Computed values

According to r²SCAN0, UB2 (space group P6/mmm) has an average volume per atom of 11.3 A^3/atom. When it is measured, the volume is 11.28 Å³/atom (diffraction). According to HSE06 hybrid DFT, BaCuB2O5 (space group C2) has an average volume per atom of 13.3 A^3/atom. In experiments on it, the volume is 13.04 Å³/atom (diffraction). At the DFT (PBE) level, CaZn2 (space group Imma) shows an average volume per atom of 21.3 A^3/atom. According to optB88-vdW, uranium diarsenide (space group P4/nmm) has an average volume per atom of 21.4 A^3/atom. In the lab, it shows a volume of 21.15 Å³/atom (diffraction). According to AM05, farringtonite (tribasic magnesium phosphate) has an average volume per atom of 12.5 A^3/atom. In the lab, it shows a volume of 10.99 Å³/atom (diffraction). At the B3LYP level, spinel CdSc2S4 shows an average volume per atom of 23.1 A^3/atom. According to PBE+D3, yttrium dialuminide (space group Fd-3m) has an average volume per atom of 19.6 A^3/atom. At the HSE06+D3 level, zinc monoselenide shows an average volume per atom of 22.2 A^3/atom. In experiments on it, the volume is 22.76 Å³/atom (diffraction). According to vdW-DF2, InVO4 (space group Cmcm) has an average volume per atom of 14.7 A^3/atom. As measured, InVO4 (Cmcm) has a volume of 13.53 Å³/atom (diffraction). At the r²SCAN-L level, HfMo2 (space group Fd-3m) shows an average volume per atom of 18.0 A^3/atom. As measured, it has a volume of 18.13 Å³/atom (diffraction). At the revPBE+D3 level, Ba5(BO3)3F (space group Pnma) shows an average volume per atom of 16.4 A^3/atom. In experiments on Ba5(BO3)3F (Pnma), the volume is 16.12 Å³/atom (293 K, diffraction). According to HSEsol, CaMn2O4 (space group Pbcm) has an average volume per atom of 10.6 A^3/atom. Experimentally, it has a volume of 10.89 Å³/atom (293 K, diffraction). At the vdW-DF-cx level, PdSe (space group P42/mbc) shows an average volume per atom of 19.8 A^3/atom. Experiment gives PdSe (P42/mbc) a volume of 19.50 Å³/atom (153 K, diffraction). According to DFT (PBE), Pt2B (space group P6_3/mmc) has an average volume per atom of 13.0 A^3/atom. At the DFT (PBEsol) level, LiBaB9O15 (space group R-3c) shows an average volume per atom of 11.5 A^3/atom. In experiments on LiBaB9O15 (R-3c), the volume is 11.43 Å³/atom (diffraction). According to PET-OMat (a learned potential that was trained on PBE), at its own relaxed structure and not DFT's, CePt (space group Cmcm) has an average volume per atom of 23.6 A^3/atom. In the lab, it shows a volume of 23.78 Å³/atom (diffraction). At the LAK level, clinopyroxene LiCrGe2O6 (space group P2_1/c) shows an average volume per atom of 11.2 A^3/atom. Experiment gives it a volume of 10.79 Å³/atom (295 K, diffraction). According to rVV10, zinc-blende boron monophosphide (space group F-43m) has an average volume per atom of 11.9 A^3/atom. As measured, it has a volume of 11.77 Å³/atom (diffraction). According to MS2, monoclinic sodium nickel dioxide has an average volume per atom of 9.8 A^3/atom. In the lab, NaNiO2 (C2/m) shows a volume of 9.98 Å³/atom (diffraction). According to vdW-DF2, half-Heusler TiPtSn has an average volume per atom of 21.7 A^3/atom. Experiment gives it a volume of 19.48 Å³/atom (diffraction). According to r2SCAN meta-GGA, MoPt (space group Pmma) has an average volume per atom of 15.2 A^3/atom. According to r²SCANh, β-tungsten oxide (W10O29) has an average volume per atom of 13.7 A^3/atom. In experiments on it, the volume is 13.67 Å³/atom (diffraction). At the LAK level, PrFe4P12 (space group Im-3) shows an average volume per atom of 14.3 A^3/atom. Experiment gives it a volume of 14.03 Å³/atom (diffraction). At the optB86b-vdW level, EuZn2P2 (space group P-3m1) shows an average volume per atom of 19.4 A^3/atom.